DFT results

* NbSiC$_{2}$ (space group R3m, rhombohedral), Si-site Al (AlSi), 25% Al: DFT (r2SCAN) average DOS within approximately ±0.4 eV of the Fermi level 0.342 states/eV per atom
* PdPtCo$_{2}$Si$_{4}$ (space group Pm, monoclinic), Co-site Au (AuCo) (next to 2 Co, 2 Pt and 6 Si), 1 in 8: DFT (r2SCAN) average DOS within approximately ±0.4 eV of the Fermi level 0.242 states/eV per atom
* fcc Al, neutral vacancy (VAl), 27-atom cell: DFT (r2SCAN) (remark: doubtful: the k-mesh, or the interpolation on it, may be too coarse) average DOS within approximately ±0.4 eV of the Fermi level 0.337 states/eV per atom
* Al$_{2}$O$_{3}$ (space group R-3, rhombohedral): DFT (LDA) calculated band gap 5.71 eV; vs measured: Al2O3 (phase not stated): band gap 9.0 eV
* ordered SnS$_{1.25}$Se$_{0.75}$ (space group Cm, monoclinic), neutral Se-site vacancy (VSe) (site 2 of 3), 24-atom cell, from the pure elements: DFT (LDA) (remark: doubtful: it includes the strain energy of another functional's geometry) energy of formation 1.38 eV
* SnIn$_{4}$ (010) surface (space group C2/m, monoclinic), 7.1 Å film: PW91 (remark: doubtful: it includes the strain energy of another functional's geometry) γ$_{surf}$ 0.34 J m⁻²
* Nb (space group Im-3m), (110) surface, 14.0 Å film: DFT (PBE) mean nearest-neighbour (NN) spacing 2.802 angstrom, z$_{max}$ − z$_{min}$ of the slab's atomic positions 11.49 angstrom, shortest interatomic distance 2.778 angstrom
* orthorhombic NiGe (100) surface, 8.0 Å film: revPBE average DOS within approximately ±0.2 eV of the Fermi level 0.563 states/eV per atom
* BiI3, sheet: DFT (PBE) VBM depth below vacuum 6.61 eV
* K4ZnAs2 (potassium zinc arsenide) (space group R-3m): MACE-MPA-0 (machine-learned potential) formation energy per atom -0.45 eV per atom
* Zn$_{5}$Cd$_{2}$STe$_{6}$ (space group R3m, rhombohedral), Zn-site Ga (GaZn) (site 2 of 5), 20% Ga: DFT (PBE) (remark: doubtful) net spin magnetisation per cell 0.112 Bohr magnetons, max. atomic spin moment m$_{s}$ 0.032 Bohr magnetons
* Bi$_{2}$MnSe$_{2}$Te$_{2}$ (space group R3m, rhombohedral), ultrathin sheet, 2 layers: DFT (LDA) net spin moment 0.71 μB/atom
* In$_{2}$PN (space group P-4m2, tetragonal): DFT (PBE) average volume per atom 20.8 A^3/atom
* GaAl3O6 (space group Cm): DFT (PBE) average volume per atom 10.0 A^3/atom
* ZrO$_{2}$ (100) surface (space group Pca2$_{1}$, orthorhombic), 10.5 Å film: DFT (PBEsol) (remark: doubtful: the cells may differ in a second way, such as a distortion that only some of them made, so their differences needn't come from the stated change) CBM depth below vacuum 3.79 eV; vs measured: ZrO2 (phase not stated): electron affinity 2.5 eV
* white tin (Sn), (100) surface plane, 14.5 Å film: WC (remark: doubtful: it includes the strain energy of another functional's geometry) γ$_{surf}$ 0.52 J m⁻²; vs measured: Sn (I41/amd): mean surface energy 0.685 J/m² (in Sn vapour, wire stretching)
* ordered NiAs$_{0.5}$Sb$_{0.5}$ (space group P-6m2, hexagonal), neutral interstitial As (As$_\text{i}$), 32-atom cell: DFT (PBEsol) average DOS within approximately ±0.4 eV of the Fermi level 0.538 states/eV per atom
* AlSb (space group F-43m, cubic), neutral Al-on-Sb antisite (AlSb), 32-atom cell: DFT (PBE) mean outward relaxation of the nearest neighbours around the defect -0.105 angstrom, largest atomic shift in the host crystal 0.105 angstrom
* ordered W$_{0.5}$Mo$_{0.5}$Se$_{1.5}$Te$_{0.5}$ (space group C2/m, monoclinic), ultrathin sheet, 2 layers: SevenNet-l3i5+D3(BJ) (machine-learned potential) cleavage energy 0.64 J m⁻²
* CuNiCo$_{2}$ (100) surface (space group I4/mmm, tetragonal), 3.4 Å film: DFT (PBE) workfunction 4.68 eV
* body-centered cubic W (111) surface, 6.4 Å film: SevenNet-l3i5 (machine-learned potential) γ$_{surf}$ 4.94 J m⁻²; vs measured: W (Im-3m): mean surface energy 2.9 J/m² (crystal-vapour)
* SnMgAs$_{2}$ (space group R3m, rhombohedral): DFT (r2SCAN) (remark: doubtful: the average over energy may be far from the value at the Fermi level itself, and can even change the other way) average DOS within approximately ±0.4 eV of the Fermi level 0.081 states/eV per atom
* TiSn3S7Se, sheet: DFT (PBEsol) (remark: doubtful) CBM depth below vacuum 5.98 eV
* HfSSe (space group Cm, monoclinic): DFT (PBEsol) calculated lowest direct band-gap energy E$_{dir}$ 0.876 eV
* LiAuI4 (space group P21/c), sheet, 2 layers: PBEsol+D3 CBM depth below vacuum 5.37 eV
* GaAg$_{3}$ (space group R-3m, rhombohedral): DFT (PBEsol) calculated band gap 0.00 eV
* B2 CoFe (space group Pm-3m): PET-OMat-S (machine-learned potential) average volume per atom 11.5 A^3/atom; vs measured: volume 11.66 Å³/atom (diffraction)
* CuCdMg$_{2}$Ca$_{2}$S$_{6}$ (space group P31m, trigonal): PET-OMat-S (machine-learned potential) average volume per atom 22.0 A^3/atom
* Ag$_{2}$BaAs$_{2}$ (space group I4/mmm, tetragonal): PET-OMAD-S (machine-learned potential) average volume per atom 22.7 A^3/atom; vs measured: volume 23.02 Å³/atom (295 K, diffraction)
* ordered InSe$_{0.5}$S$_{0.5}$, ultrathin sheet: HSE06@PBE calculated maximum bandgap in the neighbourhood of the Fermi energy 2.353 eV, calculated HOMO-LUMO gap 2.353 eV
* ordered InGa$_{0.5}$Al$_{0.5}$O$_{3}$ (space group R3, rhombohedral), Ga-site Cd (CdGa), 1 in 4: DFT (PBEsol) unit-cell parameter a 5.253 angstrom, lattice parameter c 13.79 angstrom, average distance from the dopant site to its 6 nearest neighbors 2.224 angstrom, ΔV$_{atom}$/V$_{atom}$ 3.168 %
* Al$_{3}$Ir$_{2}$Co (space group P-3m1, trigonal): SCAN (remark: doubtful: it includes the strain energy of another functional's geometry) formation energy per atom -1.04 eV per atom